Simulation summary

orthorhombic NbTiMo$_4$ in Cmm2 was studied in PBEsol, where its volume equals 15.7 Å³ per atom.

orthorhombic NbSi in Pnma was studied in MACE-MPA-0 (machine-learned potential), where its volume equals 15.3 Å³ per atom.

Within optPBE-vdW, triclinic BeZnPb$_2$P$_2$As$_2$ in P1 is found to have a volume of 24.7 Å³ per atom.

When Mg2GeO4 (Fd-3m) is measured, the volume is 10.01 Å³/atom (diffraction). Within SevenNet-l3i5 (machine-learned potential), cubic magnesium orthogermanate in Fd-3m is found to have a volume of 10.4 Å³ per atom.

rhombohedral Hf$_3$N$_2$ in R3m was studied in r2SCAN+rVV10, where its volume equals 13.7 Å³ per atom.

Within r2SCAN+SOC, trigonal Ta$_3$Zr$_3$CN$_2$ in P3m1 is found to have a volume of 14.9 Å³ per atom.

Within r2SCAN, rhombohedral BaGa$_2$PbO$_6$ in R-3 is found to have a volume of 15.6 Å³ per atom.

Within r2SCAN, rhombohedral ordered Sr$_{0.5}$Ca$_{1.5}$Pt$_3$Zn in R3m is found to have a volume of 18.7 Å³ per atom.

tetragonal SrZrAu$_2$ in P4/mmm was studied in HSE06, where its volume equals 23.6 Å³ per atom.

trigonal Ca$_3$Se$_2$Te in P-3m1 was studied in PBEsol+D3, where its volume equals 26.7 Å³ per atom.

Within r2SCAN+rVV10, Ti5Mo3 in Im-3m is found to have a volume of 15.9 Å³ per atom.

Within r2SCAN, monoclinic InGa$_2$N$_2$As in Cm is found to have a volume of 15.9 Å³ per atom.

tetragonal LaNiRuGe$_2$ in I-4m2 was studied in r2SCAN+rVV10, where its volume equals 17.9 Å³ per atom.

orthorhombic TaVNi$_6$ in Cmmm was studied in r2SCAN, where its volume equals 11.5 Å³ per atom.

tetragonal Ta$_2$RhRu in P4/mmm was studied in LDA, where its volume equals 15.2 Å³ per atom.

Within PET-OMat-S (machine-learned potential), rhombohedral ZnScSe$_2$ in R-3m is found to have a volume of 21.0 Å³ per atom.

Within SevenNet-l3i5 (machine-learned potential), tetragonal HfNi$_2$Cu in I-4m2 is found to have a volume of 13.5 Å³ per atom.

Within PET-MAD-S 1.6 (machine-learned potential), tetragonal Rb$_4$KAgTe$_2$H$_2$ in I4/mmm is found to have a volume of 31.3 Å³ per atom.

rhombohedral BaSrPdMg in R3m was studied in PBEsol, where its volume equals 36.5 Å³ per atom.

Within PET-OMAD-S (machine-learned potential), rhombohedral Li$_2$B in R-3m is found to have a volume of 14.1 Å³ per atom.

Within PET-MAD-S 1.6 (machine-learned potential), rhombohedral FrBiBr$_6$ in R-3 is found to have a volume of 35.6 Å³ per atom.

monoclinic HfSnS$_2$Se$_2$ in Cm was studied in r2SCAN+D3(BJ)-ATM, where its volume equals 24.8 Å³ per atom.

Within HISS, orthorhombic TaMo$_2$ in Cmcm is found to have a volume of 16.1 Å³ per atom.

Within r2SCAN-L, trigonal Pd$_2$AuAgSn in P3m1 is found to have a volume of 19.4 Å³ per atom.

As measured, unstrained NbAs (I41md) has a volume of 17.39 Å³/atom (diffraction). Within SOGGA11, tetragonal niobium arsenide in I4$_1$md (-2.4% biaxial strain in the (100) plane) is found to have a volume of 17.3 Å³ per atom.

tetragonal Zn$_4$Hf$_4$Bi$_3$Sb in I4mm was studied in HSE06, where its volume equals 22.1 Å³ per atom.

AuAg3 in I4/mmm (-2% biaxial strain in the (001) plane) was studied in r2SCAN+D3(BJ)-ATM, where its volume equals 16.9 Å³ per atom.

monoclinic ordered In$_{0.5}$Ga$_{2.5}$Te$_2$ in Cm was studied in r2SCAN, where its volume equals 25.9 Å³ per atom.

Ta6O in C2/m (at 5 GPa) was studied in PBEsol, where its volume equals 15.7 Å³ per atom.

tetragonal CuGa$_3$As$_2$Se$_2$ in P-4m2 (at 4.5 GPa) was studied in SCAN0, where its volume equals 20.8 Å³ per atom.

tetragonal Ru$_3$Pt$_2$Ni in P4/mmm was studied in LDA, where its volume equals 13.1 Å³ per atom.

cubic Ga$_4$P$_3$Bi in P-43m was studied in r2SCAN, where its volume equals 22.8 Å³ per atom.